Formula & Space group & System & Functional & Remark & Result & expt. \\
\hline
NbP & I4$_1$md, tetragonal & - & PET-OMAD-S (machine-learned potential) & - & volume 15.6 Å³ per atom & - \\
simple cubic Bi & - & - & DFT-PBEsol & - & volume 33.7 Å³ per atom & Bi (R-3m): volume 34.99 Å³/atom (4 K, diffraction) \\
ordered W$_{0.8}$Mo$_{0.2}$N & P$\bar{6}$m2, hexagonal & ε$_{biax}$ = -1% in the (0001) plane & LAK & - & DOS within ~0.2 eV of E$_F$ 0.504 states/eV per atom; average in-plane stress (σ$_{xx}$ + σ$_{yy}$)/2 (tensile > 0) -6.890 GPa & - \\
stannite CuZn$_2$GaS$_4$ & - & - & PBE+D3(BJ) & - & electron effective mass 0.16 m_0 & - \\
Si$_{11}$C & Pm, monoclinic & ε$_{biax}$ = -0.5% in the (001) plane & DFT-PBE & - & volume 18.4 Å³ per atom & - \\
Cs2SnI6 & Fm-3m & - & HSE06@PBE & - & calculated band gap E$_g$ 0.96 eV & - \\
W$_2$NbS$_4$Se$_2$ & Cm, monoclinic & - & PBE+D3(BJ) & - & formation energy per atom -0.90 eV atom⁻¹ & - \\
AuBiZr$_2$O$_6$ & P4/mmm, tetragonal & - & DFT-PBEsol & - & volume 13.6 Å³ per atom & - \\
Ir$_3$Rh & C2/m, monoclinic & [100], [010] shear strain component = +2.25% & DFT-r2SCAN & - & DOS within ~0.2 eV of E$_F$ 0.925 states/eV per atom & - \\
NaVCr$_3$O$_8$ & Cm, monoclinic & - & DFT-r2SCAN & - & net magnetic moment μ 0.61 Bohr magnetons per atom & - \\
PbSrF$_4$ & R$\bar{3}$m, rhombohedral & - & optB88-vdW & - & K$_0$ 79 GPa & - \\
PbSi$_5$N$_8$ & R$\bar{3}$m, rhombohedral & ε$_{biax}$ = +3% in the (0001) plane & DFT-PBEsol & - & out-of-plane strain ε$_⊥$ for the (0001) orientation -1.138 % & - \\
CdGa2SiO6 & P-3m1 & - & PBE+D3(BJ) & - & orientationally averaged effective hole mass (harmonic average) 1.250 m_0 & - \\
CaSrSn$_2$O$_6$ & P4/mmm, tetragonal & - & DFT (LDA) & doubtful & orientationally averaged effective hole mass (harmonic average) 0.907 m_0 & - \\
CdFe$_2$O$_4$ & I4$_1$/amd, tetragonal & - & DFT-r2SCAN & - & highest spin magnetic moment among all atomic sites 4.110 μ_B & - \\
rock-salt RbBr & Fm$\bar{3}$m, cubic & - & DFT-PBEsol & - & static k value 5.3 & static permittivity 4.83 (300 K) \\
2H-MoTe2 & P63/mmc & +2% uniaxial strain along [11-20] & rev-vdW-DF2 & - & strain energy E$_s$ 3.311 meV per atom; uniaxial normal stress (compression negative) 2.097 GPa & - \\
CdSnPAs & R3m, rhombohedral & uniaxial strain ∥ [0001]: -1.6% & DFT-PBEsol & - & ⟨ε$_⊥$⟩ 0.442 % & - \\
B2 MgAu & Pm$\bar{3}$m, cubic & - & DFT-PBEsol & - & DOS within ~0.2 eV of E$_F$ 0.282 states/eV per atom; average electron speed at the Fermi level 13.43 10⁵ m/s; G$_H$ 32.77 GPa; Young's modulus (Voigt–Reuss–Hill average) 88.01 GPa; C11 111.5 GPa; C12 84.26 GPa & - \\
Ga$_6$N$_5$P & Cm, monoclinic & ε$_{biax}$ = +2% in the (001) plane & DFT-PBE & - & calculated band gap E$_g$ 0.00 eV & - \\
O1-NiO$_2$ & P$\bar{3}$m1, trigonal & ε$_{biax}$ = -1% in the (0001) plane & PBE+D3(BJ) & - & cell length a 2.790 Å; c lattice constant 4.429 Å; density 5.044 g cm⁻³; average distance from each atom to its closest neighbor 1.873 Å; shortest bond length from Ni to its first coordination sphere 1.873 Å; first-shell Ni bond distance (max.) 1.873 Å & - \\
ordered Na$_{0.5}$Li$_{0.5}$S & P6$_3$/mmc, hexagonal & uniaxial strain ∥ [1$\bar{1}$00]: -0.8% & DFT-PBEsol & - & orientationally averaged effective hole mass (harmonic average) 0.680 m_0; strain energy E$_s$ 0.198 meV per atom; uniaxial normal stress (compression negative) -0.362 GPa & - \\
BaSrMn$_2$O$_5$ & Pmc2$_1$, orthorhombic & without spin polarization & DFT-PBEsol & doubtful: it includes the strain energy of another functional's geometry & energy difference ΔE with respect to the ferromagnetically initialised state 1412 meV per Mn atom & - \\
Sn2GeSi & P3m1 & - & GFN1-xTB (tight binding) & - & C44 17.54 GPa; Voigt-Reuss-Hill Poisson ratio ν$_{VRH}$ 0.353; Vickers hardness (empirical model) 3.216 GPa; polycrystalline longitudinal sound velocity 4.319 km/s; v$_t$ (polycrystal) 2.060 km/s; θ$_D$ from elastic constants 227.3 K & - \\
HfN & P$\bar{6}$m2, hexagonal & - & DFT-r2SCAN & doubtful & average electron speed at the Fermi level 3.195 10⁵ m/s & - \\
InAl$_2$GaPAs$_3$ & Pm, monoclinic & - & DFT-PBEsol & - & electron effective mass 0.09 m_0 & - \\
Mn2Cu3 & C2/m & +3% biaxial strain in the (001) plane & DFT-PBEsol & - & first-shell Cu bond distance (max.) 2.757 Å; out-of-plane strain ε$_⊥$ for the (001) orientation -3.556 % & - \\
Cs2RbSn3I9 & P-3m1 & - & DFT-PBE & - & formation energy per atom -1.06 eV atom⁻¹ & - \\
HfSe$_2$ & - & isolated sheet & DFT-PBE & - & average two-dimensional elastic modulus E$_{2D}$ 65.45 N/m & - \\
K$_3$Mo$_2$O$_7$Cl & P6$_3$/mmc, hexagonal & - & TPSS & - & calculated band gap E$_g$ 3.51 eV & - \\
NaLuCo$_6$O$_8$ & R$\bar{3}$, rhombohedral & - & DFT-r2SCAN & - & net magnetic moment μ 0.00 Bohr magnetons per atom & - \\
GaP & - & uniaxial strain ∥ [110]: -2% & PET-OMat-S (machine-learned potential) & - & min. optical phonon freq. at Γ (imag. as negative) 346.3 cm-1 & - \\